At the r2SCAN+rVV10 level, C₁₆H₁₅BrN₂O in No. 2 shows an oxygen electric field gradient (Vzz) of -14.7 ×10²¹ V/m², a η of the EFG at O of 0.42, a magnitude of the O quadrupole coupling constant of 9.07 MHz, a highest nuclear quadrupole resonance frequency of oxygen of 2.64 MHz, a bromine electric field gradient (Vzz) of 73.2 ×10²¹ V/m² and a η of the EFG at Br of 0.10. According to r2SCAN, Hf₃NbC₄ in No. 166 has a niobium electric field gradient (Vzz) of -2.96 ×10²¹ V/m², a η of the EFG at Nb of 0.00, a magnitude of the Nb quadrupole coupling constant of 22.9 MHz and a highest nuclear quadrupole resonance frequency of niobium of 3.81 MHz. According to r2SCAN+rVV10, Sr₃Te₂S in No. 164 has a tellurium electric field gradient (Vzz) of 4.19 ×10²¹ V/m², a η of the EFG at Te of 0.00, a sulfur electric field gradient (Vzz) of -1.87 ×10²¹ V/m², a η of the EFG at S of 0.00, a magnitude of the S quadrupole coupling constant of 3.13 MHz and a highest nuclear quadrupole resonance frequency of sulfur of 1.57 MHz. Experimentally, Gd (P63/mmc) has a quadrupole coupling of 108 MHz (for Gd, for ¹⁵⁵Gd, at 4.2 K, by Mössbauer spectroscopy, on a polycrystal). According to r2SCAN, hcp Gd in P63/mmc has a gadolinium electric field gradient (Vzz) of 1.52 ×10²¹ V/m², a η of the EFG at Gd of 0.00, a magnitude of the Gd quadrupole coupling constant of 46.8 MHz and a highest nuclear quadrupole resonance frequency of gadolinium of 23.4 MHz. At the r2SCAN level, Li₆H₄O in No. 63 shows an oxygen electric field gradient (Vzz) of -3.75 ×10²¹ V/m², a η of the EFG at O of 0.69, a magnitude of the O quadrupole coupling constant of 2.32 MHz and a highest nuclear quadrupole resonance frequency of oxygen of 0.645 MHz. According to r2SCAN, Ba₂NiCuIn₆ in No. 166 has a barium electric field gradient (Vzz) of -5.60 ×10²¹ V/m², a η of the EFG at Ba of 0.00, a magnitude of the Ba quadrupole coupling constant of 32.0 MHz, a highest nuclear quadrupole resonance frequency of barium of 16.0 MHz, a nickel electric field gradient (Vzz) of -1.98 ×10²¹ V/m² and a η of the EFG at Ni of 0.00. According to r2SCAN+rVV10, C₁₀H₁₀CoF₆O₅ in No. 2 has a cobalt electric field gradient (Vzz) of 11.9 ×10²¹ V/m², a η of the EFG at Co of 0.56, a magnitude of the Co quadrupole coupling constant of 121 MHz and a highest nuclear quadrupole resonance frequency of cobalt of 25.1 MHz. At the r2SCAN level, FeCu₃Zn₄ in No. 123 shows an iron electric field gradient (Vzz) of 5.13 ×10²¹ V/m² and a η of the EFG at Fe of 0.00. According to r2SCAN+rVV10, Tl₃Ce₃NpS₈ in No. 166 has a thallium electric field gradient (Vzz) of -6.34 ×10²¹ V/m² and a η of the EFG at Tl of 0.02. According to r2SCAN, Ag₂SiS₃ in No. 15 has a silver electric field gradient (Vzz) of 12.8 ×10²¹ V/m², a η of the EFG at Ag of 0.79, a silicon electric field gradient (Vzz) of 2.98 ×10²¹ V/m² and a η of the EFG at Si of 0.15. At the r2SCAN level, TlCoVS₃ in No. 11 shows a vanadium electric field gradient (Vzz) of 3.54 ×10²¹ V/m², a η of the EFG at V of 0.45, a magnitude of the V quadrupole coupling constant of 4.46 MHz and a highest nuclear quadrupole resonance frequency of vanadium of 0.935 MHz. According to r2SCAN, Nb₃Mo₄Cr in No. 123 has a chromium electric field gradient (Vzz) of -2.66 ×10²¹ V/m², a η of the EFG at Cr of 0.00, a magnitude of the Cr quadrupole coupling constant of 9.65 MHz and a highest nuclear quadrupole resonance frequency of chromium of 4.83 MHz. At the r2SCAN level, VPd₇ in No. 139 shows a vanadium electric field gradient (Vzz) of -1.31 ×10²¹ V/m², a η of the EFG at V of 0.26, a magnitude of the V quadrupole coupling constant of 1.64 MHz and a highest nuclear quadrupole resonance frequency of vanadium of 0.349 MHz. At the r2SCAN level, Li₃Pb₂US₆ in No. 12 shows a lead electric field gradient (Vzz) of 2.71 ×10²¹ V/m² and a η of the EFG at Pb of 0.64. At the r2SCAN level, CaCoSi3 in Cmmm shows a calcium electric field gradient (Vzz) of 1.22 ×10²¹ V/m², a η of the EFG at Ca of 0.19, a magnitude of the Ca quadrupole coupling constant of 1.21 MHz, a highest nuclear quadrupole resonance frequency of calcium of 0.258 MHz, a cobalt electric field gradient (Vzz) of -4.16 ×10²¹ V/m² and a η of the EFG at Co of 0.06. According to r2SCAN, Lu₂Ge₂O₇ in No. 12 has a lutetium electric field gradient (Vzz) of 17.0 ×10²¹ V/m², a η of the EFG at Lu of 0.86, a magnitude of the Lu quadrupole coupling constant of 1439 MHz, a highest nuclear quadrupole resonance frequency of lutetium of 284 MHz, a germanium electric field gradient (Vzz) of 5.92 ×10²¹ V/m² and a η of the EFG at Ge of 0.22.